Calculated properties

With r²SCAN, we obtain for calcium gold nitride (Ca3AuN) [Pnma] a bulk modulus K of 59 GPa. With r²SCAN, we obtain for MnRuAs2 [Pmc21] a heat of formation of -0.35 eV atom⁻¹. Calculations on InAsSe [Pnma] with r2SCAN+rVV10 yield an atomic volume of 26.8 Å³/atom. Calculations on magnesium titanium tantalum oxide (Mg4Ti5TaO16) [P1] with r²SCAN yield an atomic volume of 11.1 Å³/atom. With a fit to the RPA's screening (on r2SCAN's bands), we obtain for Ag2In2SeS3 [C2] a screening wave vector of 1.22 Å⁻¹. Calculations on scandium indium telluride (Sc10In3Te3) [P-62m] with r2SCAN+rVV10 yield a maximum on-site magnetic moment of 0.24 μB, a saturation magnetisation μ_0M_s of 0.00 T, a magnitude of the spin polarisation P at the Fermi energy of 0.00 % and an energy change from FM to the most stable non-FM ordering of -5 meV per magnetic atom. Calculations on V2GeN [P63/mmc] with GGA-PBEsol yield a G of 95 GPa and a Young's modulus of 247 GPa. Calculations on Bi4O4Se3 [Cm] with r2SCAN+rVV10 yield an atomic volume of 19.5 Å³/atom. Calculations on MoCr2 [Fd-3m] with r²SCAN yield a total magnetic moment per atom of 0.00 μB per atom. Calculations on Sc3AsTe3 [P21/m] with r²SCAN (remark: another defect is cheaper) yield a lowest antisite pair formation energy of 0.80 eV. With r²SCAN, we obtain for the (0001) surface of intermetallic Fe8Ga [R-3] a vacuum work function of 4.11 eV. Calculations on copper magnesium vanadium oxide (CuMg3V16O36) [P1] with r2SCAN+U yield a maximum on-site magnetic moment of 0.73 μB and a saturation magnetisation μ_0M_s of 0.02 T. Calculations on Ti16Sn3MoO40 [P1] with r²SCAN yield a heat of formation of -3.01 eV atom⁻¹. With r²SCAN, we obtain for MgC2 [P42/mnm] a calculated density of 2.10 g/cm3, a formation energy with respect to competing phases of 310 meV per atom and an energy of cohesion of 5.34 eV atom⁻¹. Experimentally, it has a density of 2.07 g/cm³ (tetragonal). Calculations on pyrochlore In2Mn2O7 with HSE yield a maximum on-site magnetic moment of 2.66 μB, a saturation magnetisation μ_0M_s of 0.61 T and an energy change from FM to the most stable non-FM ordering of 16 meV per magnetic atom. Calculations on the (210) surface of intermetallic LaPt2Zn4 [P42/mnm] with r²SCAN yield a surface energy per unit area of 1.25 J m⁻². Calculations on the (10-12) surface of Ni2HfSb [P63/mmc] with the study of adsorption in BEEF-vdW (on RPBE's structures) yield a BEEF-vdW ensemble standard deviation of the CH3 adsorption energy of 0.14 eV. With r2SCAN+rVV10, we obtain for post-perovskite magnesium metasilicate an atomic volume of 8.1 Å³/atom. Measurements on MgSiO3 (Pbca) find a volume of 10.41 Å³/atom (diffraction). With r2SCAN+rVV10, we obtain for Co2SnAs [P21/c] an atomic volume of 14.4 Å³/atom. Calculations on Nd3BiO6 [R-3] with r²SCAN yield a G of 47 GPa and a Young's modulus of 126 GPa. With B3LYP, we obtain for delafossite CuAlO2 [R-3m] a calculated minimum direct energy gap of 4.51 eV, a calculated density of 4.98 g/cm3 and a formation energy with respect to competing phases of -22 meV per atom. In the lab, it shows a density of 5.104 g/cm³ (rhombohedral, X-ray). With r2SCAN+rVV10, we obtain for lead indium telluride (Pb4InTe5) [I4/mmm] a total magnetic moment per atom of 0.00 μB per atom. Calculations on ScNaGe2O6 [C2/c] with r²SCAN yield a calculated density of 4.13 g/cm3, a formation energy with respect to competing phases of -29 meV per atom and an energy of cohesion of 5.42 eV atom⁻¹. Calculations on intermetallic Ba2PtSn6 [P-3m1] with r2SCAN+rVV10 yield a total magnetic moment per atom of 0.00 μB per atom.